Calculated properties

Q: What does PET-OMat-S (machine-learned potential) give for a (1 0 1)-oriented Ti₆CSb₂ surface (Fm3̄m) (d_slab = 9.6 Å)?
A: The surface energy γ is 1.25 J/m^2.

Experimentally, bulk In2Te3 (α, F-43m) has a band gap of 1.2 eV (0 K).
Task: estimate the HISS result for a 2D sheet of indium(III) telluride (In₂Te₃) (C2/m) (layer count 1).
Answer: calculated electronic band gap 1.62 eV

Task: estimate the LAK result for rock-salt cadmium telluride.
Answer: average DOS within approximately ±0.4 eV of the Fermi level 0.489 states/eV per atom

Q: What does GGA-PBEsol give for CrBaS₃ (P6₃/mmc)?
A: The average DOS within approximately ±0.2 eV of the Fermi level is 0.689 states/eV per atom, the electron spin polarization in an energy window around EF is 67.50 %, the second-order elastic constant C11 is 82.69 GPa, the second-order elastic constant C12 is 45.12 GPa, the second-order elastic constant C13 is 29.15 GPa and the second-order elastic constant C33 is 137.8 GPa.

Task: estimate the GGA-PBEsol result for the (1 0 0) surface of SFRO (Sr₂FeReO₆) (I4/m) (d_slab = 11.0 Å) (remark: doubtful).
Answer: average DOS within approximately ±0.2 eV of the Fermi level 0.278 states/eV per atom, electron spin polarization in an energy window around EF -96.92 % and maximum site-projected spin moment 3.264 μB

Task: estimate the GGA-PBEsol result for a neutral vacant Al site (4-fold site) in Al₃Co₂Nb (P4/mmm) (24-site supercell, all Δμ = 0 relative to the elemental phases) (remark: doubtful).
Answer: ΔEf 3.15 eV

Q: What does LDA give for the (110) surface of CaLa2Cu3 (P4/mmm) (10.0 Å film) (remark: doubtful: it includes the strain energy of another functional's geometry)?
A: The surface energy γ is 0.86 J/m^2.

Q: What does LDA give for a (0 1 0)-oriented GaAg₂S₃ surface (Cc) (d_slab = 12.0 Å)?
A: The average DOS within approximately ±0.2 eV of the Fermi level is 0.672 states/eV per atom.

Task: estimate the HSE result for a (1 0 0)-oriented MgCaSrAsSb surface (Cmc2₁) (d_slab = 4.5 Å).
Answer: average distance from each atom to its closest neighbor 2.787 Å, film thickness (nucleus to nucleus) 2.449 Å and smallest interatomic separation 2.631 Å

Q: What does HSE give for Mn replacing Mo in CrMoV₂ (Fm3̄m) (site fraction 1/8)?
A: The ΔE_sub is 1.02 eV.

Task: estimate the r2SCAN+SOC result for B replacing C (site 1 of 2) in Al₂Zr₈C₃N₃ (P3̄m1) (site fraction 1/9).
Answer: average DOS within approximately ±0.4 eV of the Fermi level 0.283 states/eV per atom

Task: estimate the GGA-PBEsol result for NiCo₂Mn (P4/mmm).
Answer: lattice parameter a 3.459 Å, cell length c 3.447 Å, mass per unit volume 9.319 g/cm³, average distance from each atom to its closest neighbor 2.442 Å and average distance from Co to its 12 nearest neighbors 2.443 Å

Task: estimate the r²SCAN result for a neutral vacant Ga site (site 1 of 2) in AlGa₂In₄As₇ (Cm) (42-site supercell, all Δμ = 0 relative to the elemental phases).
Answer: ΔEf 3.46 eV

Task: estimate the r²SCAN result for a neutral vacant Zr site in ordered Zr₀.₅Ti₀.₅Ge₀.₅Si₁.₅ (C222₁) (36-site supercell, all Δμ = 0 relative to the elemental phases).
Answer: ΔEf 3.98 eV

Task: estimate the r²SCAN result for a (1 0 0)-oriented CdPb₄S₅ surface (Immm) (d_slab = 4.1 Å) (remark: doubtful: the cells may differ in a second way, such as a distortion that only some of them made, so their differences needn't come from the stated change).
Answer: average distance from each atom to its closest neighbor 2.627 Å

Task: estimate the SevenNet-0 (machine-learned potential) result for Ti₂ScBa₃O₉ (P3̄m1).
Answer: second-order elastic constant C44 70.81 GPa, νH 0.267, longitudinal wave speed cL in a polycrystal 6.527 km s⁻¹, transverse acoustic velocity vT in polycrystalline form 3.682 km s⁻¹ and θD from the mean sound velocity 509.5 K

Task: estimate the PET-OMat-S (machine-learned potential) result for InPd₂Sr (P6₃/mmc) (remark: without LO-TO splitting).
Answer: ω_max(Γ) 171 cm^-1

Q: What does HSE give for YNa₂KCl₆ (R3)?
A: The lattice parameter a is 7.153 Å, the cell length c is 19.51 Å, the mass per unit volume is 2.228 g/cm³, the average distance from each atom to its closest neighbor is 2.718 Å and the average distance from Cl to its 4 nearest neighbors is 2.880 Å.

Q: What does PET-OMat-S (machine-learned potential) give for SnIn₇Pt₄Rh₂ (Pm)?
A: The transverse acoustic velocity vT in polycrystalline form is 1.589 km s⁻¹ and the θD from the mean sound velocity is 191.9 K.

In experiments on WSSe (P3m1), the optical gap is 1.84 eV (film, 1 layer, photoluminescence band centre).
Task: estimate the HISS result for a 2D sheet of WSSe (Pnma) (2L).
Answer: calculated electronic band gap 2.02 eV

Task: estimate the GGA-PBEsol result for Cu₂SiTe₃ (Cc).
Answer: smallest interatomic separation 2.521 Å

Q: What does BEEF-vdW give for a (1 0 0)-oriented AgTi₂ surface (I4/mmm) (d_slab = 7.3 Å)?
A: The average DOS within approximately ±0.2 eV of the Fermi level is 1.446 states/eV per atom.

Q: What does r2SCAN+D3(BJ)-ATM give for a (1 1 0)-oriented Nb₄Ti surface (C2/m) (d_slab = 13.0 Å)?
A: The surface energy γ is 2.72 J/m^2.

Q: What does vdW-DF2 give for InHf₂N (P6₃/mmc)?
A: The average DOS within approximately ±0.4 eV of the Fermi level is 0.358 states/eV per atom.